Calculated properties

Task: estimate the SevenNet-l3i5 (machine-learned potential) result for LiAlTe2 in R-3m.
Answer: G_Hill 17.68 GPa, E_VRH 45.64 GPa, elastic stiffness c11 66.75 GPa, elastic stiffness c12 25.89 GPa, elastic stiffness c13 20.42 GPa and elastic stiffness c33 61.35 GPa

Q: What does PBE+U give for CsBe3NiF9 in P-6c2?
A: The magnetic moment per atom is 0.1 μB per atom.

Task: estimate the DFT-r2SCAN result for Mg6SeSTe4 in C222 (remark: doubtful).
Answer: hole conductivity effective mass (directional harmonic mean) 0.510 mₑ

Q: What does DFT-PBEsol give for Nb3Mo3PtAl in Pmm2 (uniaxial strain ε = -3% along [100])?
A: The volume per atom is 16 A^3/atom.

Task: estimate the SevenNet-l3i5 (machine-learned potential) result for Cd3PAs in P-6m2.
Answer: ΔH_f 0.0 eV per atom

Task: estimate the DFT-PBE result for Hf4Si3Ge in P2/m.
Answer: ΔH_f -0.5 eV per atom

Task: estimate the DFT (LDA) result for Nb6CP5 in P2/m (at p = 9 GPa).
Answer: DOS near E_F (about ±0.4 eV) 0.551 states/eV per atom

Task: estimate the PET-OMat-S (machine-learned potential) result for SnCu in R-3m.
Answer: volume per atom 19 A^3/atom
In the lab, SnCu (P63/mmc) shows a volume of 19.33 Å³/atom (diffraction).

Task: estimate the DFT-PBE result for scheelite-type YCrO4.
Answer: magnetic moment per atom 0.2 μB per atom

Task: estimate the DFT-r2SCAN result for Ga6AlP2As5 in R3m (uniaxial strain ε = -1% along [0001]).
Answer: hole conductivity effective mass (directional harmonic mean) 0.184 mₑ, E_strained − E_unstrained 1.098 meV per atom and applied uniaxial stress (σ > 0 for tension) -1.515 GPa

Q: What does GW (G0W0@PBE) give for Al2PAs in P-4m2?
A: The computed band-gap energy is 2.1 eV.

Q: What does rVV10 give for MoReSe4 in P-6m2?
A: The density of states at the Fermi level is 0.559 states/eV per atom, the degree of spin polarisation around E_F is 29.37 % and the largest local magnetic moment (spin contribution) is 0.536 μ_B.

Task: estimate the DFT-PBE result for wurtzite MgO.
Answer: volume per atom 12 A^3/atom
Experiment gives MgO (Fm-3m) a volume of 9.31 Å³/atom (296 K, diffraction).

Q: What does vdW-DF-cx give for MoTaSe4 in P-6m2?
A: The DOS near E_F (about ±0.2 eV) is 0.447 states/eV per atom.

Task: estimate the DFT-PBEsol result for Pt2CuAl in I-4m2.
Answer: elastic stiffness c13 182.2 GPa, elastic stiffness c33 286.5 GPa, elastic stiffness c44 41.92 GPa, ω_p ∥ c 7.274 eV, direction-averaged ρλ 10.55 10⁻¹⁶ Ω m² and in-plane ρλ product 15.07 10⁻¹⁶ Ω m²

Task: estimate the DFT-PBE result for KFe2P2 in I4/mmm (remark: doubtful: it includes the strain energy of another functional's geometry).
Answer: ΔH_f -0.5 eV per atom

Task: estimate the MACE-MPA-0 (machine-learned potential) result for NbSi3C4 in P3m1.
Answer: ΔH_f -0.1 eV per atom

Q: What does DFT (LDA) give for PtTe2 in P-3m1 (remark: doubtful)?
A: The average electron speed at the Fermi level is 5.252 10⁵ m/s.

Task: estimate the DFT-PBEsol result for Li2H6SeSO10 in P1 (biaxially strained by -0.8% in the (010) plane).
Answer: E_strained − E_unstrained 0.212 meV per atom and ⟨σ_∥⟩ (tension positive) -0.465 GPa

Q: What does DFT-PBEsol give for Zr2Rh4AlPb in R-3m?
A: The DOS near E_F (about ±0.2 eV) is 0.626 states/eV per atom.

Q: What does DFT-PBE give for Zr2TiMoSi8 in P2?
A: The smallest first-neighbour distance of silicon is 2.521 Å and the largest Si–ligand distance in the first coordination shell is 2.956 Å.

Task: estimate the HSE06@PBE result for t-ZrO2 (biaxially strained by +0.75% in the (110) plane).
Answer: computed band-gap energy 6.1 eV
As measured, unstrained ZrO2 (tetragonal, P42/nmc) has a band gap of 5.8 eV.

Q: What does AM05 give for fcc Ti?
A: The B_0 is 114 GPa.
As measured, Ti (α (hcp), P63/mmc) has a bulk modulus of 107.3 GPa (298 K, derived from measured elastic constants).

Q: What does DFT-PBE give for Ga3AsSb2 in Imm2 (in the In3AsSb2 lattice)?
A: The mean nearest-neighbour distance is 2.731 Å and the average of the 4 shortest interatomic distances from the Ga site is 2.800 Å.

Task: estimate the DFT-PBE result for Cs2AuInBr6 in Fm-3m (remark: doubtful).
Answer: lowest optical phonon frequency at Γ (imaginary shown as negative) -36.09 cm⁻¹

Task: estimate the LAK result for TaNb3C2N2 in Pmm2 (+1.5% biaxial strain in the (001) plane).
Answer: DOS near E_F (about ±0.2 eV) 0.550 states/eV per atom

Q: What does DFT-PBE give for Zn2SSe in P63mc (biaxially strained by +3% in the (0001) plane)?
A: The lowest optical phonon frequency at Γ (imaginary shown as negative) is 44.72 cm⁻¹.

Task: estimate the PET-OMat-S (machine-learned potential) result for YSc2N3 in I4/mmm.
Answer: B_0 173 GPa

Task: estimate the DFT-PBEsol result for MoAs2 in Pa-3.
Answer: DOS near E_F (about ±0.4 eV) 0.859 states/eV per atom, degree of spin polarisation around E_F 26.14 %, largest local magnetic moment (spin contribution) 1.675 μ_B and E − E(C2/m) 696.2 meV per atom

Task: estimate the DFT-PBEsol result for EuZnAlP2 in Cm.
Answer: largest local magnetic moment (spin contribution) 6.709 μ_B

Task: estimate the HSE06@PBE result for KGaSe2 in I-42d.
Answer: computed band-gap energy 2.6 eV

Task: estimate the r2SCAN+D3(BJ) result for Sn2SSe3 in P-3m1 (in the Mo2SSe3 lattice).
Answer: mean nearest-neighbour distance 2.643 Å and average of the 6 shortest interatomic distances from the Sn site 2.660 Å